## Rh3CuAl4 (Pmmm)
GGA-PBEsol results
V/N: 13.1 Å3/atom

## MnZrGe (P-62m)
GGA-PBEsol results
V/N: 16.0 Å3/atom

## SiH8 (I-4m2), at 1 GPa
HSE06+D3 results
remark: doubtful: two programs disagree under rev-vdW-DF2
V/N: 9.9 Å3/atom

## Al2In4N3As3 (P3m1)
GGA-PBEsol results
V/N: 19.5 Å3/atom

## Ti3Si4C7 (R3m), at 1.5 GPa
GGA-PBEsol results
V/N: 11.3 Å3/atom

## lanthanum gallate (Imma)
HSE06 results
V/N: 11.7 Å3/atom
experiment: LaGaO3 (Pnma): volume 11.74 Å³/atom (diffraction)

## CrMo4Si3 (I4/mcm)
r²SCAN results
V/N: 13.7 Å3/atom

## PdTiSi2 (P4/mmm), (001)-plane biaxial strain: +2%
r²SCAN results
V/N: 14.3 Å3/atom

## H4FeNBr3 (P63)
r²SCAN results
V/N: 17.0 Å3/atom

## Pt7V5 (C2/m)
GGA-PBEsol results
V/N: 14.0 Å3/atom

## Ni3Co6NbTi2 (R3m)
HSE06 results
V/N: 11.3 Å3/atom

## BiRb2CsO4 (I-42m)
HSEsol results
V/N: 24.1 Å3/atom

## TiMo2Si3C6 (P3m1)
MACE-MPA-0 (machine-learned potential) results
V/N: 11.7 Å3/atom

## CoRuVSi3 (Pmm2)
MACE-MPA-0 (machine-learned potential) results
V/N: 14.6 Å3/atom

## Ge7C (Pmm2), (010)-plane biaxial strain: +2%
GGA-PBEsol results
V/N: 20.4 Å3/atom

## AlIn3Sb2As2 (P3m1)
GGA-PBEsol results
V/N: 30.0 Å3/atom

## SnAu5 (R32), (0001)-plane biaxial strain: +1.5%
HSE06 results
V/N: 18.6 Å3/atom
experiment: unstrained SnAu5 (R32): volume 17.88 Å³/atom (diffraction)

## SnGeO3 (R-3), uniaxial strain ε = -1% along [11-20]
rev-vdW-DF2 results
V/N: 15.1 Å3/atom

## MoKBr6 (R-3m)
MACE-MPA-0 (machine-learned potential) results
remark: doubtful: it relaxed to a cell whose proportions differ from the given one's by over 8%
V/N: 35.8 Å3/atom

## Bi2Zn2TlK (P-3m1)
GGA-PBEsol results
V/N: 30.5 Å3/atom

## Ti5SSe5Te4 (P3m1)
r2SCAN+D3(BJ) results
V/N: 23.6 Å3/atom

## CoLa2CaO6 (R-3)
r²SCAN results
V/N: 12.7 Å3/atom

## GaAlN2 (P3m1)
AM05 results
V/N: 11.0 Å3/atom

## silver tetracyanoborate (P-43m), (001)-plane biaxial strain: +1.6%
HSE06 results
V/N: 19.4 Å3/atom